{"formula": "InBiBa2O6", "sg": "No. 225", "xc": "HSE06", "calculated electronic band gap [eV]": 0.89}
{"formula": "Ag4TeSe3S4", "sg": "No. 1", "xc": "PBEsol", "average volume per atom [Å3/atom]": 22.6}
{"formula": "CoReB", "sg": "No. 62", "xc": "PBEsol", "theoretical density [g/cm3]": 14.57, "DOS(E_F) [per eV per atom]": 0.64}
{"formula": "Ti7Ho2Ba7O24", "sg": "No. 146", "xc": "r²SCAN", "average volume per atom [Å3/atom]": 13.3}
{"formula": "GaAuCl4", "sg": "No. 140", "xc": "rev-vdW-DF2", "magnetic moment [μB/atom]": 0.00}
{"formula": "Ho3CaC", "sg": "No. 221", "xc": "PET-OMat", "temperature derivative of pressure at constant volume and 300 K from a machine-learned interatomic potential [MPa/K]": 2.80}
{"formula": "Hf2NaS4", "sg": "No. 10", "xc": "r²SCAN", "lowest principal plasma energy [eV]": 0.92, "solar absorptance of a flat surface [%]": 67, "−Re(ε)/Im(ε) at a wavelength of 633 nm": 0.00, "optical reflectivity at a wavelength of 633 nm [%]": 13, "visible light transmission (VLT) at 10 nm film thickness [%]": 90, "polarization-dependent reflectance difference (633 nm) [points]": 8}
{"formula": "niobium dihydride", "sg": "No. 186", "xc": "r²SCAN", "theoretical density [g/cm3]": 6.72, "E_hull (compound itself excluded from the hull) [meV/atom]": 31, "DOS(E_F) [per eV per atom]": 0.24}
{"formula": "Th3LaC8", "sg": "No. 5", "xc": "r2SCAN+rVV10", "plasma frequency maximized over polarization directions [eV]": 5.50, "plasma frequency anisotropy (ω_p,max − ω_p,min) [eV]": 2.81}
{"formula": "Zn2SrP2", "sg": "No. 164", "xc": "a calculation of masses (PBEsol's bands fitted to HSE06's, without spin-orbit coupling)", "N_v*K* (electrons, HSE06)": 6.9, "m*_DOS,e (HSE06) [m₀]": 1.23, "HSE06 electron effective mass along the lightest direction [m₀]": 0.24, "HSE06 conduction-band effective mass in the heavy-mass direction [m₀]": 1.60, "smallest HSE06-calculated vertical energy difference between the electron band and the next band near the CB edge [eV]": 1.84, "assured HSE06 conduction-band complexity factor": 6.9}
{"formula": "TlNa3K2O4", "sg": "No. 26", "xc": "r²SCAN", "average volume per atom [Å3/atom]": 16.6}
{"formula": "MgPd2Sn2", "sg": "Pmmn", "xc": "r²SCAN", "theoretical density [g/cm3]": 8.01, "E_hull (compound itself excluded from the hull) [meV/atom]": -5, "atomisation energy per atom [eV per atom]": 3.84, "DOS(E_F) [per eV per atom]": 0.29}
{"formula": "Co9Y2Na3O18", "sg": "No. 12", "case": "temperature: 300", "xc": "Boltzmann equation in r2SCAN", "r2SCAN BTE lattice thermal conductivity at 300 K, averaged over x, y and z [W/m·K]": 23.46, "κ_lat along the lowest-conductivity axis (T = 300 K, r²SCAN) [W/m·K]": 7.91, "ratio of the largest to the smallest principal lattice thermal conductivity at 300 K calculated with r2SCAN": 4.2, "average frequency-normalised phonon broadening at 300 K at the r2SCAN level [%]": 0.6, "wave-like tunneling fraction of the lattice thermal conductivity at 300 K from the Boltzmann transport equation with r2SCAN [%]": 3}
{"formula": "NaCd4P3", "sg": "R-3m", "xc": "r²SCAN", "magnetic moment [μB/atom]": 0.00}
{"formula": "Cu3K2CsAs2", "sg": "No. 166", "xc": "HSE06", "calculated electronic band gap [eV]": 1.85}
{"formula": "Au4Sc", "sg": "No. 87", "xc": "r²SCAN", "ΔH_f [eV per atom]": -0.58, "experiment": "formation enthalpy -286.5 kJ/mol, or -0.5939 eV/atom (high-temperature direct synthesis calorimetry)"}